löllingite-type RuAs<sub>2</sub>, on the r2SCAN structure
functional: QSGW
calculated minimum direct energy gap: 1.28 eV

alpha-SnS [Pnma]
functional: revPBE
electronic dielectric constant: 10.7
expt.: electronic permittivity = 19 (single crystal, along b, 300 K, oscillator fit to polarised far-infrared reflectivity)

Y-124 (Ba<sub>2</sub>YCu<sub>4</sub>O<sub>8</sub>)
functional: revTPSS
incompressibility: 125 GPa
expt.: bulk modulus = 112 GPa (powder, fitted with B' = 8, high-pressure X-ray diffraction)

orthorhombic Cs<sub>2</sub>Cd<sub>3</sub>Te<sub>4</sub> [Ibam, no. 72], on the r2SCAN+rVV10 structure
functional: DD-RSH-CAM with spin-orbit coupling
calculated band gap E<sub>g</sub>: 2.8 eV
expt.: band gap = 2.45 eV (single crystal, direct, undoped)

hexagonal PrNi<sub>5</sub> [P6/mmm, no. 191]
functional: revTPSS
lattice constant a: 4.903 Å
unit cell dimension c: 3.903 Å
expt.: a = 4.94, c = 3.97 Å (D2d)

monoclinic Na<sub>3</sub>AlF<sub>6</sub>
functional: PBE+D3
remark: of the electrons alone, at long wavelengths
index of refraction: 1.38
birefringence Δn: 0.00147
expt.: refractive index = 1.35 (at 5000 nm), size of the birefringence = 0.001 (cryolite, single crystal, at 589 nm)

almandine garnet Fe<sub>3</sub>Al<sub>2</sub>Si<sub>3</sub>O<sub>12</sub>
functional: r2SCAN+D4
lattice constant a: 11.484 Å
expt.: a = 11.526 Å (almandine)

CeRhIn5 [P4/mmm]
functional: r2SCAN meta-GGA
volume per atom: 24 Å^3/atom